With GFN1-xTB (tight binding), we obtain for Nb2S3Se (P3m1) (remark: without LO-TO splitting) a top zone-centre optical mode of 342 1/cm.

Calculations on CoPt3Ge2Si2 (P4mm) with PET-OMat-S (machine-learned potential) (remark: without LO-TO splitting) yield a top zone-centre optical mode of 329 1/cm.

With PET-OMat-S (machine-learned potential), we obtain for Pt2Cu2InAl (P-6m2) (remark: without LO-TO splitting) a top zone-centre optical mode of 271 1/cm.

With PBEsol, we obtain for α-rhombohedral elemental boron (-1.5% uniaxial deformation along [1-100]) (remark: without LO-TO splitting) a top zone-centre optical mode of 1189 1/cm.

In experiments on unstrained ZrO2 (monoclinic, P21/c), the highest zone-centre phonon is 757 cm⁻¹ (highest Raman-active mode, Raman spectroscopy). Calculations on rutile-type zirconium oxide (P4_2/mnm) (biaxially strained by -1.2% in the (100) plane) with PBE (remark: without LO-TO splitting) yield a top zone-centre optical mode of 756 1/cm.

Measurements on InSe (gamma (layered), R3m) find a highest zone-centre phonon of 227 cm⁻¹ (Raman). With LDA, we obtain for monoclinic indium(II) selenide (C2/m) (remark: without LO-TO splitting) a top zone-centre optical mode of 218 1/cm.

Calculations on TaSbO5 (I4mm) with SevenNet-0 (machine-learned potential) (remark: without LO-TO splitting) yield a top zone-centre optical mode of 996 1/cm.

Calculations on AgAu2Ga (F-43m) with PBEsol (remark: without LO-TO splitting) yield a top zone-centre optical mode of 135 1/cm.

With PBE, we obtain for CsNaS (P4/nmm) (remark: without LO-TO splitting) a top zone-centre optical mode of 206 1/cm.

Calculations on nisbite (nickel diantimonide) (biaxially strained by +0.8% in the (010) plane) with r2SCAN (remark: without LO-TO splitting) yield a top zone-centre optical mode of 237 1/cm.

With SevenNet-0 (machine-learned potential), we obtain for Cs2Sn2BrCl5 (I4/mmm) (remark: without LO-TO splitting) a top zone-centre optical mode of 242 1/cm.

With PET-MAD-S 1.6+D3(BJ) (machine-learned potential), we obtain for Ga3Al2As2Sb3 (Imm2) (remark: without LO-TO splitting) a top zone-centre optical mode of 358 1/cm.

Calculations on Hg6S3Se2Te (P3m1) with PET-MAD-S 1.6 (machine-learned potential) (remark: without LO-TO splitting) yield a top zone-centre optical mode of 263 1/cm.

With PBEsol, we obtain for HfTiO4 (hafnium titanate) (I-4m2) (biaxially strained by +1.2% in the (001) plane) (remark: without LO-TO splitting) a top zone-centre optical mode of 655 1/cm.

With MEAM (force field), we obtain for Pd4Ni3 (R-3m) (remark: without LO-TO splitting) a top zone-centre optical mode of 266 1/cm.

With PBE, we obtain for HfZrN2 (P4/mmm) (biaxially strained by +1% in the (001) plane) (remark: without LO-TO splitting) a top zone-centre optical mode of 501 1/cm.

With PBEsol, we obtain for InCl (Cmcm) (-1.2% uniaxial strain along [010]) (remark: without LO-TO splitting) a top zone-centre optical mode of 135 1/cm.

With PBEsol, we obtain for MgCdS2 (R3m) (remark: without LO-TO splitting) a top zone-centre optical mode of 335 1/cm.

As measured, BN (hexagonal, AA' stacking, P63/mmc) at ambient pressure has a highest zone-centre phonon of 1366 cm⁻¹ (Raman spectroscopy). Calculations on BN (boron nitride) (Fmm2) (under an applied pressure of 3 GPa) with LDA (remark: without LO-TO splitting) yield a top zone-centre optical mode of 1409 1/cm.

With SevenNet-0 (machine-learned potential), we obtain for InGa3As2Sb2 (Cmm2) (remark: without LO-TO splitting) a top zone-centre optical mode of 195 1/cm.

With rev-vdW-DF2, we obtain for ZnSn3O4 (P4mm) (remark: without LO-TO splitting) a top zone-centre optical mode of 540 1/cm.

Experiment gives unstrained SiO2 (P42/mnm) a highest zone-centre phonon of 966.2 cm⁻¹ (Raman). With LDA, we obtain for stishovite (silicon(IV) oxide) (P4_2/mnm) (sheared by +1.2% between the [100] and [001] axes) (remark: without LO-TO splitting) a top zone-centre optical mode of 944 1/cm.

Calculations on PbZrNBi (P3m1) with PET-OMAD-S (machine-learned potential) (remark: without LO-TO splitting) yield a top zone-centre optical mode of 598 1/cm.

Calculations on W2GeSi3 (Cmmm) (-1% uniaxial strain along [100]) with SevenNet-0 (machine-learned potential) (remark: without LO-TO splitting) yield a top zone-centre optical mode of 346 1/cm.

With MACE-MPA-0 (machine-learned potential), we obtain for HgNO3 (mercury(I) nitrate) (R3m) (remark: doubtful: it relaxed to a cell whose proportions differ from the given one's by over 8%; without LO-TO splitting) a top zone-centre optical mode of 1267 1/cm.

With PBEsol, we obtain for TiGe (F-43m) (remark: without LO-TO splitting) a top zone-centre optical mode of 253 1/cm.

Experimentally, Si0.5Ge0.5 (diamond-type random alloy, Fd-3m) has a highest zone-centre phonon of 490 cm⁻¹ (film, 300 K, Raman scattering). With LDA, we obtain for SiGe (P2_1/m) (remark: without LO-TO splitting) a top zone-centre optical mode of 496 1/cm.

Calculations on a sheet of NbSe2 (+1.5% uniaxial strain in its plane, at right angles to a shortest lattice vector, other dimensions held) with MACE-MPA-0 (machine-learned potential) (remark: without LO-TO splitting) yield a top zone-centre optical mode of 288 1/cm.

Experimentally, S (Fddd) has a highest zone-centre phonon of 477 cm⁻¹ (the highest of the modes with A_g symmetry, below 20 K, by vibrational spectroscopy). With r2SCAN, we obtain for S (elemental sulfur) (P3_221) (remark: doubtful: it relaxed to a cell whose proportions differ from the given one's by over 8%; without LO-TO splitting) a top zone-centre optical mode of 493 1/cm.

With MACE-MPA-0 (machine-learned potential), we obtain for CoPd3Ge2Si2 (Pm) (remark: without LO-TO splitting) a top zone-centre optical mode of 303 1/cm.

With MACE-MPA-0 (machine-learned potential), we obtain for Ge4S7Se (R3m) (remark: without LO-TO splitting) a top zone-centre optical mode of 330 1/cm.

Calculations on B2 cobalt monoaluminide (Pm-3m) (biaxially strained by +1% in the (110) plane) with r2SCAN (remark: without LO-TO splitting) yield a top zone-centre optical mode of 350 1/cm.